r2SCAN+rVV10 predicts that La2 O6 Pb1 Ti1 in R-3 (remark: doubtful: it includes the strain energy of another functional's geometry) has an enthalpy of formation of -3.1 eV/atom.
PET-MAD-S 1.6 (machine-learned potential) predicts that C2 Ge4 Si5 Ta1 in Pm has an enthalpy of formation of 0.3 eV/atom.
RPBE gives SrPbRu2O6 in I-42m (remark: doubtful: it includes the strain energy of another functional's geometry) an enthalpy of formation of -1.2 eV/atom.
PET-OMat-S (machine-learned potential) gives VZr2TaSi4 in Pmm2 an enthalpy of formation of -0.4 eV/atom.
LDA predicts that Al1 In1 N4 Sc2 in C2/m has an enthalpy of formation of -1.5 eV/atom.
GGA-PBE predicts that antiperovskite Mn3ZnC in Pm-3m has an enthalpy of formation of -0.1 eV/atom.
GGA-PBE predicts that La3 O6 Sc1 in Cm has an enthalpy of formation of -3.4 eV/atom.
PET-MAD-S 1.6 (machine-learned potential) predicts that Li3La in Fm-3m has an enthalpy of formation of 0.1 eV/atom.
revTPSS predicts that Cu1 Ti1 in P-6m2 (remark: doubtful: it includes the strain energy of another functional's geometry) has an enthalpy of formation of 0.1 eV/atom. As measured, Cu1 Ti1 (P4/nmm) has a formation enthalpy of -19.2 kJ/mol (powder, high-temperature calorimetry).
PBE+D3 predicts that Ba3CaMg2B3O9F3 in R3 has an enthalpy of formation of -3.0 eV/atom.
GGA-PBEsol gives Co1 Ni6 Pd1 in P4/mmm an enthalpy of formation of 0.0 eV/atom.
GGA-PBEsol gives HfSnP2Br2 in Pm (remark: doubtful: it includes the strain energy of another functional's geometry) an enthalpy of formation of -0.7 eV/atom.
GGA-PBE predicts that SnHfO3 in I4/m (remark: doubtful: it includes the strain energy of another functional's geometry) has an enthalpy of formation of -2.5 eV/atom.
GGA-PBE gives C1 Ge1 Sn2 in R3m (remark: doubtful: it includes the strain energy of another functional's geometry) an enthalpy of formation of 0.6 eV/atom.
GGA-PBE gives Cr1 N3 Ta2 in P-6 an enthalpy of formation of -0.8 eV/atom.
GGA-PBE gives Cu1 O2 Zn1 in P-6m2 an enthalpy of formation of -0.9 eV/atom.
r²SCAN gives O4 Si1 Ti1 in Pmc21 (remark: doubtful: it includes the strain energy of another functional's geometry) an enthalpy of formation of -3.1 eV/atom.
PBE+U gives Rb2NaNiF6 in Fm-3m an enthalpy of formation of -2.7 eV/atom.
GGA-PBEsol predicts that Ag3Au3GaSb in R3m has an enthalpy of formation of 0.0 eV/atom.
r2SCAN+rVV10 predicts that HfGeSi in F222 has an enthalpy of formation of -0.5 eV/atom.
PBE+U predicts that Bi2 Cr2 O7 Sr1 in C2 has an enthalpy of formation of -2.0 eV/atom.
GGA-PBE predicts that CsCl-type InSe has an enthalpy of formation of -0.2 eV/atom. As measured, InSe (phase not stated) has a formation enthalpy of -118 kJ/mol (powder, 298.15 K, uncertainty 13 kJ/mol, auxiliary data not documented, oxygen combustion calorimetry).
GGA-PBE gives N2 Ta3 W1 in Imm2 an enthalpy of formation of -0.7 eV/atom.
GGA-PBEsol gives Cd4 Mg1 O5 in P63mc an enthalpy of formation of -1.3 eV/atom.